In experiments on unstrained RbFeCl3 (P63/mmc), the ordered moment is 2 μB (for Fe, 1.6 K, neutron powder diffraction).
Q: What does LDA give for RbFeCl3 (P63/mmc) (-2% biaxial strain in the (0001) plane)?
A: The density of states within about 0.2 eV of the Fermi level is 1.152 states/eV per atom, the spin polarisation near the Fermi level is -100 % and the largest spin moment on one atom is 3.407 μB.

Q: What does rev-vdW-DF2 give for orthorhombic Pb3SeO6 (Cmcm, No. 63)?
A: The calculated smallest direct gap is 1.770 eV.

In the lab, GeS (orthorhombic, Pnma) shows a formation enthalpy of -69 kJ/mol.
Task: estimate the MACE-MPA-0 (machine-learned potential) result for rock-salt germanium(II) sulfide (Fm-3m, No. 225) (remark: doubtful: it includes the strain energy of another functional's geometry).
Answer: formation energy -0.20 eV per atom

Q: What does PBEsol give for trigonal InGa2P2Bi (P3m1, No. 156)?
A: The calculated band gap is 0.00 eV.

In experiments on Ga6Y (P4/nbm), the volume is 19.07 Å³/atom (diffraction).
Task: estimate the SevenNet-l3i5 (machine-learned potential) result for cubic Ga6Y (Pm-3m, No. 221).
Answer: volume 29.3 Å³ per atom

Task: estimate the PBEsol result for 3R-CuLaO2.
Answer: lowest optical phonon at the zone centre (negative if imaginary) 113.2 cm⁻¹

Q: What does PBE give for tetragonal TaLaCd2N4 (I-4m2, No. 119) (P = 12 GPa)?
A: The volume is 13.4 Å³ per atom.

Q: What does PBEsol give for tetragonal LaCuOSe (lanthanum copper oxyselenide) (P4/nmm, No. 129) (-1.6% biaxial strain parallel to (001)) (remark: without LO-TO splitting)?
A: The highest zone-center phonon is 456 cm⁻¹.

Experiment gives MgTe (F-43m) a band gap of 3.5 eV (quoted in the Experimental column of Table 1).
Task: estimate the LAK result for hexagonal MgTe (magnesium telluride) (P63mc, No. 186).
Answer: calculated smallest direct gap 3.249 eV

Task: estimate the rev-vdW-DF2 result for monoclinic SnBr4 (tetrabromostannane) (P21/c, No. 14) (+1.5% shear, axes [010] and [001]).
Answer: energy relative to the unstrained cell 0.117 meV/atom and shear stress 0.069 GPa

Task: estimate the PBE result for tetragonal Nb2Zr2SrBa3O12 (I4mm, No. 107) (remark: doubtful: it includes the strain energy of another functional's geometry).
Answer: formation energy -3.16 eV per atom

Task: estimate the PBEsol result for NbWIr6 (P-6m2) (-1% uniaxial strain along [0001]).
Answer: mean transverse strain 0.251 %

Q: What does WC give for Co3Ag2Cu (P3m1)?
A: The magnetic moment is 0.81 μB per atom.

Task: estimate the MACE-MPA-0 (machine-learned potential) result for trigonal VNb4RuN6 (P3m1, No. 156).
Answer: lowest optical phonon at the zone centre (negative if imaginary) -59.53 cm⁻¹

Task: estimate the PBE+D3(BJ) result for hexagonal WTaS2Se2 (P-6m2, No. 187) (P = 2 GPa).
Answer: lattice constant a 3.262 Å, lattice constant c 12.15 Å, density 8.704 g/cm³, mean distance to the nearest neighbour 2.494 Å and mean distance from the Ta site to its 6 nearest neighbours 2.560 Å

In the lab, HfN (cubic, Fm-3m) shows a density of 13.84 g/cm³ (theoretical).
Task: estimate the PBEsol result for HfN (P-6m2).
Answer: density 13.58 g/cm³, mean distance to the nearest neighbour 2.285 Å, lattice constant a 3.068 Å, lattice constant c 2.888 Å and shortest distance from Hf to another atom 2.285 Å